Calculated properties

r2SCAN predicts that CaGe₂O₅ (P-1, triclinic) (-2% biaxial strain in the (100) plane) has a lowest optical-branch frequency at the BZ center (negative for an imaginary mode) of 105.3 cm^-1. PBEsol gives intermetallic Nb₅Cr (Cmmm, orthorhombic) a calculated electronic band gap of 0.00 eV. optB88-vdW gives lithium barium calcium phosphide (Li₂BaCaP₂) (P-3m1, trigonal) a lowest optical-branch frequency at the BZ center (negative for an imaginary mode) of 85.52 cm^-1. r2SCAN predicts that C₅Ge₄Si₃ (P3m1, trigonal) has an average DOS within approximately ±0.4 eV of the Fermi level of 0.144 states/eV per atom. When unstrained SrPtGe3 (BaNiSn3 type, I4mm) is measured, a = 4.486, c = 10.136 Å (powder, X-ray Rietveld refinement). r2SCAN gives strontium platinum germanide (SrPtGe₃) (I4mm, tetragonal) (+3.6% uniaxial strain along [001]) a cell parameter a of 4.459 Å, a lattice parameter c of 10.47 Å, a D_calc of 7.983 g/cm^3, a ⟨dNN⟩ of 2.671 Å, a minimum first-shell distance around Pt of 2.507 Å and a maximum first-shell Pt–neighbour separation r_max of 2.517 Å. PBEsol predicts that GaIn₂NSb₂ (P3m1, trigonal) (+3% biaxial strain in the (11-20) plane, other dimensions held) has an average DOS within approximately ±0.2 eV of the Fermi level of 0.246 states/eV per atom, a Drude ħω_p (rms average over x, y and z) of 2.052 eV, a ρ0λ averaged over transport directions of 59.30 10⁻¹⁶ Ω m², a strain energy Es of 17.50 meV per atom and a mean in-plane stress σ∥ (positive = tensile) of 3.345 GPa. r2SCAN predicts that Sc3GaP4 (Pm) has a D_calc of 3.050 g/cm^3, a ⟨dNN⟩ of 2.476 Å, a cell parameter a of 5.406 Å, a b-axis lattice constant of 4.268 Å, a lattice parameter c of 7.752 Å and an interaxial angle β in the conventional cell of 90.17 deg. GFN1-xTB (tight binding) predicts that CGe₄SiSn₂ (Fmm2, orthorhombic) has a lowest optical-branch frequency at the BZ center (negative for an imaginary mode) of 37.84 cm^-1. PET-MAD-S 1.6 (machine-learned potential) predicts that MoPt (Pmma) (+1% uniaxial strain along [001]) (remark: without LO-TO splitting) has an ω_max(Γ) of 209 cm^-1. When Si (diamond cubic, Fd-3m) is measured, the highest zone-centre phonon is 520 cm⁻¹ (single crystal, micro-Raman). PBEsol predicts that Si (Pbam) (remark: without LO-TO splitting) has an ω_max(Γ) of 524 cm^-1. r2SCAN predicts that gallium aluminum nitride (GaAl₂N₃) (P3m1, trigonal) (-1% biaxial strain in the (0001) plane) (remark: without LO-TO splitting) has an ω_max(Γ) of 808 cm^-1. r2SCAN+rVV10 predicts that Ge₃Sc₂Se₂Te₄ (R3m, rhombohedral) (remark: without LO-TO splitting) has an ω_max(Γ) of 267 cm^-1. r2SCAN gives In2GaP3 (P3m1) (-1.5% biaxial strain in the (0001) plane) a strain energy Es of 5.466 meV per atom and a mean in-plane stress σ∥ (positive = tensile) of -2.449 GPa. r2SCAN-L predicts that AsCaGeRu₂ (I4mm, tetragonal) has an E_f of -0.60 eV atom⁻¹. r2SCAN gives intermetallic SrAg (R-3m, rhombohedral) an E_f of -0.22 eV atom⁻¹. PBEsol gives K3RbBeAs2 (R3m) a V/N of 34.4 Å3/atom.